formula & symmetry & case & observed & functional & remark & theoretical Eg [eV] \\
\hline
monoclinic Ga2O3 & - & - & band gap 4.85 eV (300 K) & SCAN & - & 2.83 \\
cubic ZnS & - & - & band gap 3.68 eV (cubic, 298 K) & GW (G0W0@PBE) & - & 3.34 \\
trigonal ZrTa2C3 & No. 164 & - & - & WC+SOC & - & 0.00 \\
Ga4Sb3As & P3m1 & - & GaAs0.25Sb0.75 (alloy, F-43m): band gap 0.68 eV (polycrystal, 300 K, optical) & DFT-HSE06 & - & 0.00 \\
tetragonal InSb & No. 129 & - & InSb (sphalerite, F-43m): band gap 0.18 eV (at Γ) & r2SCAN+D4 & doubtful: it relaxed to a cell whose proportions differ from the given one's by over 8% & 0.00 \\
Ta2VC3 & C2/c & +1.12% shear strain between [100] and [010] & - & DFT-PBEsol & - & 0.00 \\
trigonal ordered InSe0.75S0.25 & No. 156 & - & - & DFT-HSE06 & - & 1.17 \\
orthorhombic LiSn3O4 & No. 65 & at 20 GPa & - & revTPSS & doubtful: it relaxed to a cell whose proportions differ from the given one's by over 8% & 0.00 \\
orthorhombic WHfIr2O8 & No. 47 & on the lattice of WRuIr2O8 & - & DFT-PBEsol & - & 0.00 \\
wurtzite InAs & P63mc & - & InAs (wurtzite, P63mc): band gap 0.48 eV (nanostructure, 10 K, polarized photocurrent spectroscopy) & DFT-HSE06 & - & 0.21 \\
hexagonal PbZnSe2 & No. 187 & - & - & DFT-HSE06 & - & 0.69 \\
trigonal ordered In0.5Ga0.5N & No. 156 & - & In0.5Ga0.5N (alloy, wurtzite, P63mc): band gap 1.75 eV (film, 295 K, optical absorption) & HSE06@PBE & - & 1.16 \\
6H-SiC & No. 186 & at 12 GPa, started as P63mc (form 2) & SiC (6-layer polytype, P63mc) at ambient pressure: band gap 3.02 eV (an indirect gap, less the exciton's binding energy, at 4.2 K, by photoluminescence) & HSE06@PBE & - & 2.95 \\
cubic CsAlO2 & No. 227 & - & - & HSE06@PBE & - & 6.22 \\
orthorhombic Ge2N2O & No. 44 & - & - & DFT-HSE06 & - & 3.94 \\
AgCrP2Se6 & - & nanosheet, +1.2% uniaxial strain in its plane, at right angles to a shortest lattice vector & - & DFT-PBEsol & - & 0.89 \\
tetragonal BaCu2Se2 & No. 139 & - & BaCu2Se2 (Pnma): optical gap 1.8 eV (roughly, at room temperature, by optical transmission and diffuse reflectance, on a polycrystal) & GW (G0W0@PBE) & - & 0.88 \\
V3MoO6 & R3 & - & - & DFT-PBEsol & - & 0.00 \\
Cd2SnGeO6 & R3 & - & - & DFT-HSE06 & - & 2.69 \\
orthorhombic WSeTe & No. 36 & - & - & B3LYP & - & 1.74 \\
ordered TiSe1.5S0.5 & - & nanosheet, +4.5% biaxial strain in its plane & - & DFT-PBE & - & 0.62 \\
orthorhombic Be3ZnO4 & No. 38 & - & - & DFT-PBEsol & - & 3.57 \\
tetragonal Cs2LiInCl6 & No. 123 & +1.6% biaxial strain in the (001) plane & - & DFT-r2SCAN & - & 1.52 \\
tetragonal HfSnSi2O8 & No. 119 & -1% biaxial strain in the (001) plane & - & DFT (LDA) & - & 2.89 \\